Computed values

* ZrNb3Al2C2 (P3m1), (11-20) surface, 6.3 Å film: r²SCAN computed band gap 0.00 eV
* Al<sub>4</sub>C<sub>6</sub>HfZr<sub>2</sub> (0001) surface (R-3m), 16.3 Å film: HSEsol computed band gap 0.00 eV
* Ag<sub>3</sub>Hg<sub>2</sub>In<sub>3</sub>Se<sub>4</sub>Te<sub>4</sub> (P2): r2SCAN+D4 computed band gap 0.19 eV
* F<sub>6</sub>InScSn (P3), freestanding sheet, 2 layers: HSE12s computed band gap 3.11 eV
* BMo<sub>4</sub>Si (P4/mcc): HSE12s computed band gap 0.00 eV
* platinum silicide, (101)-oriented film, about 8 Å thick, with Pd for the outermost Pt: HSE06 computed band gap 0.00 eV
* CaGaGeRh<sub>2</sub> (1 0 0) surface (I4mm), 10.4 Å film: HSE06 computed band gap 0.00 eV
* CSi<sub>5</sub>Sn<sub>2</sub> (0 1 0) surface (Cm), 3.9 Å film: HISS computed band gap 0.98 eV
* Co<sub>6</sub>HfZn<sub>5</sub>, (010)-oriented film, about 12 Å thick ({110} on the underlying cubic axes), with Li for the outermost Zn: HSE06 computed band gap 0.00 eV
* As<sub>2</sub>CdSr<sub>2</sub> (Cmc2<sub>1</sub>): PBEsol+D3(BJ) computed band gap 0.45 eV
* MnMoP2 (P63/mmc), (11-20) surface, 4.8 Å film: PBEsol computed band gap 0.00 eV
* As<sub>2</sub>In<sub>2</sub>Mg (P6<sub>3</sub>/mmc): r2SCAN+rVV10+SOC computed band gap 0.00 eV
* Au<sub>2</sub>PRbSe<sub>4</sub> (I222): HISS computed band gap 2.53 eV
* La8Si7Ge (Cm): PBEsol computed band gap 0.00 eV
* cobalt ditelluride (1 1 0) surface (C2/m), 10.0 Å film: HSE06 computed band gap 0.00 eV; vs measured: bulk CoTe2 (Pnnm): band gap 0 eV (a metal, no gap)
* Ru<sub>5</sub>ScV<sub>4</sub> (1 1 0) surface (P4/mmm), 8.5 Å film: HISS computed band gap 0.00 eV